Simulation summary

PET-MAD-S 1.6 (machine-learned potential) run on Y2RuIn3 in P63/mmc finished: mean atomic volume = 22.3 Å^3/atom
MS-PBEl run on orthorhombic TaIrCu2Ni2 in Imm2 finished: mean atomic volume = 12.1 Å^3/atom
SOGGA run on monoclinic HfTi2MoN4 in P2/m finished: mean atomic volume = 9.9 Å^3/atom
r²SCAN+rVV10 run on hexagonal Ta2MoCrN4 in P-6m2 finished: mean atomic volume = 9.8 Å^3/atom
rMS-RPBEl run on trigonal Ba2CaScTi2O9 in P-3m1 finished: mean atomic volume = 13.3 Å^3/atom
SevenNet-0 (machine-learned potential) run on ZrAgAl in P-6m2 (remark: doubtful: it relaxed to a cell whose proportions differ from the given one's by over 8%) finished: mean atomic volume = 19.0 Å^3/atom
DFT (PBEsol) run on AlB2-type titanium diboride in P6/mmm finished: mean atomic volume = 8.4 Å^3/atom [experiment: volume = 8.55 Å³/atom (diffraction)]
DFT (PBEsol) run on In2AlAsSb2 in P1 finished: mean atomic volume = 30.5 Å^3/atom
r2SCAN meta-GGA run on cubic MgHfNiZn in F-43m finished: mean atomic volume = 15.7 Å^3/atom
DFT (PBEsol) run on monoclinic Ti3Fe5RuSiGe2 in Cm finished: mean atomic volume = 11.8 Å^3/atom
PET-OMat-S (machine-learned potential) run on orthorhombic Ca3Ga2Ge2 in Immm finished: mean atomic volume = 24.6 Å^3/atom
SevenNet-l3i5 (machine-learned potential) run on rhombohedral Mo2GaC in R3m finished: mean atomic volume = 13.5 Å^3/atom